formula	symmetry	system	theory	result	experimental value
Zr6CN3	R3	+0.75% uniaxial strain along [0001]	GGA-PBE	volume 15 Å³/atom	-
cubic strontium nickel tungstate	Fm-3m, cubic	-	HSE	largest spin moment on one atom 1.724 μB	Sr2NiWO6 (I4/m): ordered moment = 1.9 μB (for Ni, give or take 0.2, at 1.5 K, by neutron diffraction, on a powder)